Calculated properties

Task: estimate the r2SCAN+rVV10 result for Cu₂MgSnTe₄ (No. 121).
Answer: formation enthalpy -0.4 eV atom⁻¹

Q: What does r2SCAN+rVV10 give for the (001) surface plane of Tl₂HfSeS₂ (No. 11)?
A: The specific surface energy is 0.3 J/m2.

Task: estimate the G₀W₀@PBEsol result for FeGa₄ (No. 229).
Answer: electron lifetime at 2 eV (G0W0 on PBEsol) 4.6 fs, PBEsol+G₀W₀ inelastic mean free path (IMFP) of 2 eV electrons 4.4 nm, PBEsol+G₀W₀ inelastic mean free path (IMFP) of 5 eV electrons 2.3 nm, G0W0/PBEsol hot-hole lifetime at 2 eV 6.9 fs, hole IMFP at 2 eV from PBEsol-based G0W0 1.6 nm and majority-to-minority electron IMFP ratio λ↑/λ↓ at 2 eV from G₀W₀ with a PBEsol starting point 1.8

Task: estimate the r2SCAN+rVV10 result for Li₂Sn₂S₃ (No. 12).
Answer: ΔEQ(¹¹⁹Sn) 1.34 mm/s

Task: estimate the r2SCAN+rVV10 result for Li₄Ag₄Sn (No. 139).
Answer: current spin polarization (I_maj − I_min)/(I_maj + I_min) 0.00 %, rms Fermi velocity 8.53 10⁵ m/s, lowest Drude plasma frequency in any crystal direction 5.61 eV, ρλ figure of merit 14.0 10⁻¹⁶ Ω m², ρλ along the best axis 12.3 10⁻¹⁶ Ω m² and ρλ along the worst axis 15.1 10⁻¹⁶ Ω m²

Task: estimate the r2SCAN with the gap of HSE06, with independent particles result for Mg2GeSiN4 (Pmn21).
Answer: optical constant k of the film at 193 nm 0.32 and n_film(193 nm) 2.58

Task: estimate the r2SCAN result for Ag₆InF₁₂ (No. 148).
Answer: net spin moment 0.2 μB per atom

Task: estimate the r2SCAN+rVV10 result for Ba7In3O2 (I4/mmm).
Answer: largest atom-resolved magnetic moment 0.57 Bohr magnetons, saturation magnetization 0.00 T, absolute value of the spin polarization at EF 0.00 % and FM stabilisation energy against the most favourable competing order -6 meV per magnetic atom

Task: estimate the r2SCAN+rVV10 result for Bi2TeSe2 (R3m).
Answer: κph,a (300 K, r2SCAN BTE) 2.17 W/mK, r2SCAN lattice thermal conductivity κL in the b direction at 300 K from the phonon Boltzmann equation 2.17 W/mK, c-axis lattice thermal conductivity at 300 K from the Boltzmann transport equation with r2SCAN 0.70 W/mK, phonon mean free path at which the normalized cumulative κL reaches 0.5 (BTE with r2SCAN, T = 300 K) 36.4 nm, isotropic average of the lattice thermal conductivity tensor at 300 K without isotopic disorder (phonon Boltzmann equation, r2SCAN meta-GGA) 1.68 W/mK and Γ_4ph/Γ_total of heat-carrying phonons at 300 K (r2SCAN, BTE) 6.5 %
As measured, Bi2TeSe2 (R-3m) has a thermal conductivity of 1.45 W/(m K) (n-type, conductivity 8.3e4 S/m).

Task: estimate the Boltzmann equation in r2SCAN result for CsGaS₂-mC16 (No. 15).
Answer: proportion of κL due to wave-like phonon tunnelling at 300 K (Boltzmann equation, r2SCAN) 6.00 %, ratio of maximum to minimum directional lattice thermal conductivity at 300 K from the Boltzmann transport equation with the r2SCAN functional 7.68, minimum over directions of the lattice thermal conductivity κl at 300 K from r2SCAN Boltzmann transport 0.46 W/mK, mean relative phonon linewidth at 300 K (BTE, r2SCAN) 4.70 % and average lattice thermal conductivity at 300 K (r2SCAN) 1.5 W/mK

Q: What does linear response in r2SCAN give for YRuB₂ (No. 62)?
A: The λ is 1.14.

Task: estimate the r2SCAN+rVV10 result for defect chalcopyrite ZnIn₂Te₄.
Answer: min. mode Gruneisen parameter at Γ (wavenumbers over 50 cm⁻¹) -0.44, Gruneisen parameter of the highest-frequency Gamma-point phonon 1.18, pressure coefficient of the highest-frequency Raman mode 6.80 cm⁻¹ per GPa, pressure derivative of the highest zone-centre vibrational frequency 6.80 cm⁻¹ per GPa, maximum zone-center phonon frequency without the nonanalytic correction 182 cm^-1 and bulk modulus from hydrostatic compression 32 GPa
Measurements on ZnIn2Te4 (I-4) find a highest zone-centre phonon of 171 cm⁻¹ (far-infrared reflectivity).

Q: What does r2SCAN+rVV10 give for Na2LiBe2F7 (P-421m)?
A: The mean atomic volume is 11 A^3/atom.
In the lab, it shows a volume of 11.63 Å³/atom (diffraction).

Task: estimate the r2SCAN result for the (100) surface plane of NaBa₃O₂ (No. 11).
Answer: work function φ 2.2 eV

Task: estimate the optB86b-vdW result for BaH2 (Pnma).
Answer: mean atomic volume 18 A^3/atom
When it is measured, the volume is 18.54 Å³/atom (diffraction).

Task: estimate the r2SCANh result for ScV₂O₆ (No. 8).
Answer: formation enthalpy -3.0 eV atom⁻¹